{"formula": "rhombohedral nickel subsulfide", "xc": "GGA-PBE", "mean density of states in a window of roughly ±0.2 eV centred on E_F [states/eV per atom]": 0.426}
{"formula": "trigonal AuCuSn2", "sg": "No. 164", "case": "(10-10) surface, 3.7 Å slab", "xc": "GGA-PBEsol", "mean density of states in a window of roughly ±0.2 eV centred on E_F [states/eV per atom]": 0.535}
{"formula": "tetragonal Ga3S4Sb", "sg": "No. 139", "case": "Sn-on-Sb substitution, 1 in every 4 substituted", "xc": "LAK", "mean density of states in a window of roughly ±0.4 eV centred on E_F [states/eV per atom]": 0.368}
{"formula": "orthorhombic CrH2O2", "sg": "No. 36", "case": "nanosheet, 2L", "xc": "rVV10", "remark": "not the ground state", "conduction band minimum below the vacuum level [eV]": 2.6}
{"formula": "rock-salt manganese(II) oxide", "sg": "No. 225", "xc": "GGA-PBE", "remark": "not the ground state", "cell volume per atom [A^3/atom]": 11, "lab value": "volume = 10.96 Å³/atom (diffraction)"}
{"formula": "monoclinic Mo5W", "sg": "No. 12", "xc": "r²SCAN", "mean density of states in a window of roughly ±0.2 eV centred on E_F [states/eV per atom]": 0.523}
{"formula": "hexagonal ordered W0.5Mo0.5SSe", "sg": "No. 187", "case": "neutral S antisite on the Mo site, 24-atom supercell", "xc": "PBE+D3(BJ)", "average nearest-neighbor outward relaxation at the defect site [Å]": 0.041, "largest displacement of a host atom [Å]": 0.097}
{"formula": "tetrarooseveltite (bismuth arsenate)", "case": "(001) surface, 8.9 Å slab", "xc": "GGA-PBE", "average nearest-neighbor distance ⟨d_NN⟩ [Å]": 1.853, "distance between the top and bottom atomic planes of the slab [Å]": 7.728, "shortest interatomic distance [Å]": 1.715}
{"formula": "monoclinic ordered CuGa0.5Al0.5O2", "sg": "No. 12", "case": "Cd-on-Al substitution, doped at 1 in 4, biaxially strained by +2.4% in the (10-10) plane", "xc": "PW91", "remark": "doubtful: a missing or small moment may come from starting with too little spin, or none", "calculated largest energy gap near the Fermi level [eV]": 1.063, "lab value": "undoped CuGa0.5Al0.5O2 (alloy, R-3m): band gap = 2.84 eV (optical absorption)"}
{"formula": "NbPtSe6Sn", "case": "nanosheet", "xc": "LDA", "remark": "doubtful", "workfunction [eV]": 4.9}
{"formula": "ordered InSe0.5S0.5", "case": "Sb-on-S substitution in a sheet, 25% Sb doping", "xc": "RPBE", "total spin moment m_s of the cell [μB]": 0.990, "max. atomic spin moment m_s [μB]": 0.153}
{"formula": "rhombohedral LiGaS2 (lithium thiogallate)", "sg": "No. 160", "case": "(11-20) surface, 9.0 Å slab", "xc": "HSE06@PBE", "calculated band-gap energy [eV]": 2.8, "lab value": "bulk LiGaS2 (Pna21): band gap = 4.15 eV"}
{"formula": "orthorhombic Cd3In", "sg": "No. 71", "case": "(010) surface, 5.5 Å slab", "xc": "PET-OMAD-S (machine-learned potential)", "γ_surf [J/m²]": 0.4}
{"formula": "rhombohedral ordered In0.5Al0.5P0.5Sb0.5", "sg": "No. 160", "case": "(11-20) surface, 4.2 Å slab", "xc": "LDA", "average nearest-neighbor distance ⟨d_NN⟩ [Å]": 2.438, "distance between the top and bottom atomic planes of the slab [Å]": 3.186, "shortest interatomic distance [Å]": 2.289}
{"formula": "tetragonal CInNZr", "sg": "No. 123", "case": "(110) surface, 4.6 Å slab", "xc": "PET-MAD-S 1.6 (machine-learned potential)", "γ_surf [J/m²]": 0.8}
{"formula": "C (carbon)", "case": "substitutional P dopant in a sheet, 1 in every 32 substituted", "xc": "GGA-PBE", "conduction band minimum below the vacuum level [eV]": 4.2}